HfZr2TiSi4 [Pm] by DFT (LDA) (remark: doubtful: it includes the strain energy of another functional's geometry) -> formation energy from the elements -0.92 eV atom⁻¹
ordered In₀.₅Ga₀.₅Bi [P3m1] by PBE+D3 (remark: doubtful: it includes the strain energy of another functional's geometry) -> formation energy from the elements 0.04 eV atom⁻¹
nickeline (nickel monoarsenide) by DFT-PBE (remark: doubtful: it includes the strain energy of another functional's geometry) -> formation energy from the elements -0.23 eV atom⁻¹ [expt.: formation enthalpy -72 kJ/mol (hexagonal, 298 K)]
PtCuAl₄ [P4/mmm] by DFT-PBE -> formation energy from the elements -0.53 eV atom⁻¹
ordered Al₀.₂₅Ga₀.₇₅Te₀.₅Se₀.₅, ultrathin sheet by vdW-DF2 (remark: doubtful: it includes the strain energy of another functional's geometry) -> formation energy from the elements -0.40 eV atom⁻¹
CaZnCu₄ [Cmmm] by DFT-PBEsol -> formation energy from the elements -0.15 eV atom⁻¹
NbWSe₄ [Cm] by MACE-MPA-0 (machine-learned potential) (remark: doubtful: it includes the strain energy of another functional's geometry) -> formation energy from the elements -0.71 eV atom⁻¹
ordered HfSn₀.₅Si₀.₅O₄ [I-4m2] by AM05 (remark: doubtful: it includes the strain energy of another functional's geometry) -> formation energy from the elements -2.72 eV atom⁻¹
ordered Sb₂Se₁.₅Te₁.₅ [P-1], ultrathin sheet, 1-layer-thick film by MACE-MPA-0+D3(BJ) (machine-learned potential) -> formation energy from the elements -0.13 eV atom⁻¹
SnGeSi2O8 [Pm] by MACE-MPA-0+D3(BJ) (machine-learned potential) -> formation energy from the elements -2.31 eV atom⁻¹
BaNbO₃ [Pm-3m] by SevenNet-0 (machine-learned potential) -> formation energy from the elements -2.81 eV atom⁻¹
Hf2TiCN2 [P-3m1] by DFT-PBE -> formation energy from the elements -1.50 eV atom⁻¹
ordered Hf₀.₆Zr₀.₄N [C2/m] by DFT-PBEsol -> formation energy from the elements -1.97 eV atom⁻¹
ordered Hf₀.₅Zr₀.₅Se₁.₅Te₀.₅ [Pm], ultrathin sheet, 1-layer-thick film by DFT-PBE (remark: doubtful: it includes the strain energy of another functional's geometry) -> formation energy from the elements -1.22 eV atom⁻¹
LiBiI₄ [Imma] by revPBE (remark: doubtful: it includes the strain energy of another functional's geometry) -> formation energy from the elements -0.74 eV atom⁻¹
rock-salt aluminium nitride by DFT-PBEsol -> formation energy from the elements -1.35 eV atom⁻¹ [expt.: AlN (P63mc): formation enthalpy -318 kJ/mol (298 K, Kubaschewski thermochemical tables)]
SnGe₂O₆ [C2] by DFT (r2SCAN) (remark: doubtful: it includes the strain energy of another functional's geometry) -> formation energy from the elements -1.65 eV atom⁻¹
CsPbCl3 [Amm2] by DFT (r2SCAN) (remark: doubtful: it includes the strain energy of another functional's geometry) -> formation energy from the elements -1.78 eV atom⁻¹
PtSnMoSe6 [R3] by r2SCAN+rVV10 (remark: doubtful: it includes the strain energy of another functional's geometry) -> formation energy from the elements -0.38 eV atom⁻¹
TlGaGe₂Te₂ [R3m] by PBE+D3(BJ) -> formation energy from the elements -0.07 eV atom⁻¹
CaF2-type platinum dialuminide by PW91 (remark: doubtful: it includes the strain energy of another functional's geometry) -> formation energy from the elements -0.93 eV atom⁻¹ [expt.: formation enthalpy -252 kJ/mol, or -0.8706 eV/atom (quoted from the de Boer and Pretorius compilations)]
alpha-MoSi2 [I4/mmm] by PET-OMAD-S (machine-learned potential) -> formation energy from the elements -0.60 eV atom⁻¹ [expt.: formation enthalpy -31.48 kcal/mol (298 K)]
In₃P₂Sb [C222₁] by DFT (r2SCAN) (remark: doubtful: it includes the strain energy of another functional's geometry) -> formation energy from the elements -0.29 eV atom⁻¹
Cs₂LiSbI₆ [Amm2] by r2SCAN+D3(BJ) (remark: doubtful: it includes the strain energy of another functional's geometry) -> formation energy from the elements -1.33 eV atom⁻¹